First-principles data

DD-r²SCANH with spin-orbit coupling predicts that Be3ZnPo4 (space group P-43m, no. 215) has a theoretical band gap of 1.23 eV.

HSE gives BaZn3O4 (space group I-42m, no. 121) a theoretical band gap of 2.67 eV.

r²SCAN predicts that AgNb2Se4 (space group Cmcm) has a theoretical band gap of 0.00 eV.

r²SCAN predicts that Sn7Nb4O24 (space group C2/m, no. 12) has a theoretical band gap of 2.70 eV.

r²SCAN+rVV10 gives Zn3OF4 (space group Cmcm) a theoretical band gap of 2.99 eV.

HSE gives BaLa2O4 (space group P3m1, no. 156) a theoretical band gap of 4.40 eV.

r²SCAN+rVV10 gives Zn26SnTe27 (space group P3m1, no. 156) a theoretical band gap of 0.89 eV.

DD-r²SCANH with spin-orbit coupling gives Na2PbS2 (space group C2/c, no. 15) a theoretical band gap of 2.86 eV.

HSE predicts that CaNdAlO4 (space group Cmmm, no. 65) (remark: 4f levels left out) has a theoretical band gap of 4.71 eV.

r²SCAN predicts that Mn2Pt5Cu (space group Cmmm, no. 65) has a theoretical band gap of 0.00 eV.

r²SCAN gives CdGe2O5 (space group Pbam, no. 55) a theoretical band gap of 2.64 eV.

HSE predicts that Ba3SiTe5 (space group I4/mcm, no. 140) has a theoretical band gap of 0.97 eV.

GW (G0W0@r²SCAN) predicts that HoWO4Br (space group P-1) (remark: 4f levels left out) has a theoretical band gap of 5.09 eV.

optB86b-vdW gives AgBi (space group Pmma, no. 51) a theoretical band gap of 0.00 eV. Measurements on AgBi (phase not stated) find a band gap of 0 eV (a metal, no gap).

HSE gives LaTiClF6 (space group Pnma) a theoretical band gap of 4.49 eV.

evGW0 predicts that Mg3SiO (space group C2/c, no. 15) has a theoretical band gap of 1.57 eV.

HSE gives Ba12SrO6(O2)7 (space group R-3, no. 148) a theoretical band gap of 5.03 eV.

G0W0 with spin-orbit coupling gives Hg2CdZnSeS3 (space group Cm, no. 8) a theoretical band gap of 1.21 eV.

HSEsol gives (NH4)3KSn4F12 (space group P1, no. 1) a theoretical band gap of 4.64 eV.

DD-r²SCANH with spin-orbit coupling gives SrBiO3 (space group P2_1/c, no. 14) a theoretical band gap of 1.30 eV.

HSE gives CaYGaO4 (space group Pnma, no. 62) a theoretical band gap of 5.65 eV.

r²SCAN+U gives Rh2Mo3O12 (space group C2/c) a theoretical band gap of 1.79 eV.

HSE predicts that AgGa5S8 (space group P-42m, no. 111) has a theoretical band gap of 2.35 eV.

DD-r²SCANH with spin-orbit coupling gives HgBeTe2 (space group I-42d, no. 122) a theoretical band gap of 1.70 eV.

HSE predicts that AlCrTi2Ta2O12 (space group Cmmm) has a theoretical band gap of 3.64 eV.

HSE predicts that LiCu3TiTe4 (space group P-43m, no. 215) has a theoretical band gap of 1.75 eV. Experiment gives LiCu3TiTe4 (P-43m) a band gap of 1.34 eV (powder, diffuse reflectance).

HSE predicts that LiTcO4 (space group P-1, no. 2) has a theoretical band gap of 4.79 eV.

HSE predicts that LiGaAl2O2N2 (space group Pmc2_1, no. 26) has a theoretical band gap of 4.66 eV.

HSE gives MnAlN2 (space group I-42d) a theoretical band gap of 0.64 eV.

HSE gives Li17MnTiTa17O36 (space group Cm, no. 8) a theoretical band gap of 2.43 eV.

HSE predicts that BaPbBiSbO6 (space group P2_1, no. 4) has a theoretical band gap of 3.06 eV.

HSE predicts that BeTe (space group P6_3mc, no. 186) has a theoretical band gap of 2.87 eV. Experiment gives BeTe (zinc blende, F-43m) a band gap of 2.8 eV (300 K, indirect, optical reflection).